Calculated properties

| formula | symmetry | case | functional | remark | result | lab value |
|---|---|---|---|---|---|---|
| RbNaSn₂Cl₆ | R3 | - | PBEsol | without LO-TO splitting | highest zone-center phonon frequency 244 cm-1 | - |
| B27 TiSi | - | -1% biaxial strain in the (001) plane | LAK | - | volume 14.7 Å³/atom | - |
| ZnSc₄C₂S | P6̄m2 | - | PET-OMat-S (machine-learned potential) | - | volume 16.5 Å³/atom | - |
| K2BaTa2O7 | I4/mmm | at 8 GPa | MACE-MPA-0 (machine-learned potential) | - | lowest optical phonon at the zone centre (negative if imaginary) 69.43 cm⁻¹ | - |
| Sc₂PbSnO₆ | R3 | +3% biaxial strain in the (0001) plane | PBEsol | - | energy relative to the unstrained cell 20.76 meV/atom; mean in-plane stress, positive in tension 8.424 GPa | - |
| BaPt₄Mg | F4̄3m | - | HSE06 | - | lowest optical phonon at the zone centre (negative if imaginary) 71.82 cm⁻¹ | - |
| RbIrSe₂ | P3̄m1 | - | r²SCAN | - | formation energy -0.74 eV/atom | - |
| V₂B₃ | Cmcm | - | SOGGA11 | - | volume 8.7 Å³/atom | volume = 8.41 Å³/atom (diffraction) |
| Pt₅SiAs | P4/mmm | - | HSE06 | - | lowest optical phonon at the zone centre (negative if imaginary) -74.53 cm⁻¹ | - |
| NbAs | R3m | on the lattice of ZrAs | HSE06 | - | density of states within about 0.2 eV of the Fermi level 0.821 states/eV per atom; mean Fermi velocity 3.435 10⁵ m/s | - |
| Cd₄Bi₆O₁₃ | Amm2 | - | MACE-MPA-0 (machine-learned potential) | - | lowest optical phonon at the zone centre (negative if imaginary) 32.44 cm⁻¹ | - |
| GaAl₃P₃As | P3m1 | - | r²SCAN | - | theoretical band gap 1.84 eV | - |